First-principles data

| Crystal | Space group | Case | observed | Theory | Result |
|---|---|---|---|---|---|
| Ga2Te5 | I4/m | - | Ga2Te5 (I4/m): smallest direct gap = 1.36 eV (film, optical absorption corrected for scattering) | DFT-PBEsol | calculated smallest direct gap 0.735 eV |
| B1 FeO | - | +1% (001) biaxial strain | FeO (Fm-3m): ordered moment = 4.03 μB (for Fe, for the composition Fe₀.₉₉O, at 8 K, by neutron diffraction, on a powder) | LAK | density of states within about 0.2 eV of the Fermi level 0.582 states/eV per atom; mean Fermi velocity 3.395 10⁵ m/s; spin polarisation near the Fermi level -99.95 %; largest spin moment on one atom 3.697 μB |
| Pt₃Hg₃In₂ | #6 | - | - | PET-OMat-S (machine-learned potential) | volume 21.4 Å³ per atom |
| BAl2N3 | P3m1 | at 9 GPa | - | PET-OMAD-S (machine-learned potential) | volume 8.7 Å³ per atom |
| cubic RbMnF₃ | - | (001) plane strained biaxially by +2.4%, remaining dimensions unchanged | - | CHGNet 0.3.0+D3(BJ) (machine-learned potential) | energy relative to the unstrained cell 8.115 meV/atom; mean in-plane stress, positive in tension 3.066 GPa |
| In4TeSe2S | P3m1 | - | - | PBE+D3(BJ) | formation energy -0.43 eV per atom |
| CdMg₃O₄ | #8 | - | - | PW91 | electron effective mass 0.27 electron masses |
| SiO2 | C2/c | -2.25% uniaxial strain along [100] | unstrained SiO2 (phase not stated): band gap = 9.0 eV (indirect) | DFT-r2SCAN | calculated band gap 6.45 eV |
| Ca₂Cd₂AlAs | #174 | -0.5% (0001) biaxial strain | - | PET-OMat-S (machine-learned potential) | volume 24.2 Å³ per atom |
| LaPdCu₄ | #160 | - | - | DFT-PBEsol | volume 15.5 Å³ per atom |
| TlAlF₄ | #140 | - | - | HSE06@PBE | calculated smallest direct gap 5.329 eV |
| MgCdHg₄O₆ | #156 | - | - | DFT-PBEsol | calculated band gap 0.00 eV |
| Sn3Si | P-4m2 | - | - | SevenNet-0 (machine-learned potential) | bulk modulus 48 GPa |
| KAg2AsO4 | I-42m | - | volume = 15.42 Å³/atom (293 K, diffraction) | DFT-r2SCAN | volume 15.3 Å³ per atom |
| Ta3V2N5 | Amm2 | - | - | DFT-PBEsol | volume 9.8 Å³ per atom |
| CsKNO₈I | #119 | uniaxial strain ∥ [110]: +1.2% | - | PET-MAD-S 1.6 (machine-learned potential) | energy relative to the unstrained cell 0.190 meV/atom; uniaxial stress, positive in tension 0.239 GPa |